| crystal | space group | system | functional | remark | V/N [Å^3/atom] | experiment |
|---|---|---|---|---|---|---|
| Ru3Si2Sm | P6/mmm | - | MACE-MPA-0 (machine-learned potential) | - | 16.6 | - |
| Hf2HF | P-4m2 | at 6 GPa | GGA-PBE | doubtful | 13.4 | - |
| ordered Si0.5Ge0.5 | Imm2 | (100)-plane biaxial strain: -2.25% | GGA-PBEsol | - | 20.7 | - |
| B2 GdRh | - | pressure: 4 GPa | GGA-PBE | - | 20.0 | GdRh (Pm-3m) at ambient pressure: volume 20.27 Å³/atom (diffraction) |
| diniobium carbide | Pbcn | - | GGA-PBE | - | 14.1 | - |
| Heusler CuRh2Sn | Fm-3m | (001)-plane biaxial strain: +1.2% | r²SCAN | - | 14.7 | unstrained CuRh2Sn (Fm-3m): volume 14.51 Å³/atom (diffraction) |
| NaCl-type silver chloride | - | - | MACE-MPA-0+D3(BJ) (machine-learned potential) | - | 21.1 | volume 21.33 Å³/atom (diffraction) |
| NiPdSi2 | Pmn2_1 | - | GGA-PBEsol | - | 13.3 | - |
| ordered GaP0.75As0.25 | R3m | - | GFN1-xTB (tight binding) | - | 22.8 | - |
| AlCo8Ta3 | C2/m | pressure: 4.5 GPa | GGA-PBE | - | 12.1 | - |
| Fe2MnNi2 | P4/mmm | [001] axis strained uniaxially by -1.5% | PET-OMat-S (machine-learned potential) | - | 11.2 | - |
| NbSi4Ta2Zr | Pmmm | pressure: 6 GPa | PET-OMat-S (machine-learned potential) | - | 15.8 | - |
| Rb2PtC2 | P-3m1 | - | r²SCAN | - | 26.3 | volume 26.08 Å³/atom (diffraction) |
| Mn2FeNi | P4/mmm | -2.25% uniaxial strain along [110] | MEAM (force field) | - | 11.8 | - |
| O6Si2Sn | C2 | (100)-plane biaxial strain: +1.2% | rigid-ion Morse (force field) | doubtful: it relaxed to a cell whose proportions differ from the given one's by over 8% | 15.1 | - |
| iridium monosilicide | P2_13 | [001] axis strained uniaxially by +1% | r²SCAN | - | 13.4 | unstrained IrSi (Pnma): volume 13.99 Å³/atom (diffraction) |